Simulation summary

tetragonal ReNCl4 in I4, #79, O_N defect, 1 in 4 / GGA-PBEsol (remark: doubtful: the moment doesn't fit the electron count, so bands are partly filled on this k-mesh) / computed widest gap near the Fermi level: 0.814 eV / computed gap between filled and empty levels: 0.000 eV
L12 FePd3, neutral Fe_Pd defect, 32-atom cell, Fe-rich / GGA-PBEsol / defect formation energy: 0.08 eV
monoclinic ZrHfN2Cl2 in C2/m, #12, freestanding sheet, 2 layers / PBE+D3(BJ) / mean distance to the nearest neighbour: 2.323 Å / height between the outermost atoms: 15.44 Å / mean spacing of the layers: 9.200 Å
tetragonal BaO2 in I4/mmm, (001) surface, 6.8 Å film / LAK (remark: doubtful: it includes the strain energy of another functional's geometry) / surface energy: 0.38 J/m²
cubic Sc2ZnS4 in Fd-3m, #227 / r²SCAN / density: 3.254 g/cm³ / mean distance to the nearest neighbour: 2.419 Å / lattice constant a: 10.50 Å / mean distance from Zn to its 4 nearest neighbours: 2.354 Å [observed: a = 10.483 Å (spinel)]
cristobalite-type BAsO4 in I-4, neutral As vacancy, 30-atom cell / GGA-PBE / net spin moment of the cell: 1 μB / largest spin moment on one atom: 0.233 μB
γ-TaNO(0 0 1) slab, 12.8 Å film / GGA-PBEsol / ionization potential: 6.09 eV
orthorhombic SnNiCuAg in Pmm2, #25 / GGA-PBE / density of states within about 0.4 eV of the Fermi level: 0.436 states/eV per atom
trigonal ordered GaSe0.5S0.5 in P-3m1, #164, freestanding sheet, 2 layers / HSE06@PBE / electron affinity: 3.44 eV
orthorhombic NiPdSi2(0 1 0) slab in Pmn21, #31, 16.1 Å film / GGA-PBEsol / work function: 4.84 eV
CrSn2 in P6422 / SevenNet-0 (machine-learned potential) / energy of formation: 0.34 eV per atom
orthorhombic Sc2AgNaTeSe3 in Pmmm, #47 / GGA-PBE (remark: doubtful: the cell and its end members may not have kept one structure) / energy of mixing from NaAgSc2Te4 and NaAgSc2Se4 in the P4/mmm structure: 25.19 meV/atom
monoclinic NiPtGeSi in P21/m, #11 / r2SCAN+rVV10 / energy of formation: -0.49 eV per atom
tetragonal NiIrAs in P4/nmm, #129, neutral Ir_As defect, 24-atom cell, from the pure elements / GGA-PBE (remark: doubtful: it includes the strain energy of another functional's geometry) / defect formation energy: 2.82 eV
orthorhombic ordered Sn0.5Ge0.5Se(1 1 0) slab in Cmc21, #36, 12.5 Å film / r²SCAN / ionization potential: 4.89 eV
vacancy-ordered double perovskite HfCs2Cl6(1 1 1) slab, 6.0 Å film / GGA-PBEsol / ionization potential: 6.85 eV
trigonal NbTa2C3 in P-3m1, #164, neutral V_Nb defect, 24-atom cell, from the pure elements / DFT-LDA (remark: doubtful: it includes the strain energy of another functional's geometry) / defect formation energy: 4.85 eV
wurtzite GaP(10-10) slab, 6.6 Å film / HSE06@PBE / computed band gap: 2.20 eV [observed: GaP (P63mc): band gap = 2.19 eV (nanostructure, film, 10 K, photoluminescence excitation)]
tolbachite (CuCl2) in C2/m, #12, freestanding sheet, 2 layers / PBE+D3(BJ) / electron affinity: 6.45 eV
4H-SiC in P63mc, Al substituting for Si (site 1 of 2), 1 in 16 / RPBE / substitution energy: 1.55 eV
TiO2 (anatase), (1 0 0) surface plane, 7.6 Å film / MACE-MPA-0+D3(BJ) (machine-learned potential) / surface energy: 0.82 J/m² [observed: TiO2 (anatase, I41/amd): mean surface energy = 0.7 J/m²]
orthorhombic Ag2LiNa2F5 in Imm2, #44 / vdW-DF / hole mass (harmonic mean over directions): 2.215 m_e
spinel Sn3N4, neutral V_Sn defect (6-fold site), 28-atom cell, Sn-rich / GGA-PBEsol / defect formation energy: 7.87 eV
trigonal Mg2AsI(11-20) slab in P3m1, #156, 8.2 Å film / GGA-PBEsol / electron affinity: 3.71 eV
monoclinic BiSbS3 in P21/m, #11 / DFT-LDA (remark: doubtful) / hole mass (harmonic mean over directions): 0.350 m_e
monoclinic Ga2GeSiO7(0 1 0) slab in Cm, #8, 8.2 Å film / GGA-PBE / ionization potential: 7.57 eV
rhombohedral BiSb(11-20) slab in R3m, #160, 8.9 Å film / HSEsol / electron affinity: 4.29 eV
CoNiGeSi in Pmc21 / PET-OMat-S (machine-learned potential) / shear modulus (Hill average): 69.47 GPa / Young's modulus (Hill average): 182.2 GPa
orthorhombic MgHg2STe2(1 0 0) slab in Imm2, #44, 4.5 Å film / GGA-PBEsol / electron affinity: 4.24 eV
GeIn2Te4, neutral In vacancy in a sheet, 28-atom cell / r²SCAN (remark: doubtful) / work function: 5.42 eV
3R-MoS2 in R3m, #160, freestanding sheet, 1 layer / rev-vdW-DF2 / ionization potential: 6.11 eV [observed: MoS2 (2H monolayer, P63/mmc): ionisation energy = 6.02 eV (monolayer, UPS)]
Al3GaO6 in R-3 / MACE-MPA-0 (machine-learned potential) / highest zone-centre vibration of the computed cell: 708.0 cm⁻¹ / energy of mixing from Al2O3 and Ga2O3 in the R-3 structure: 7.589 meV/atom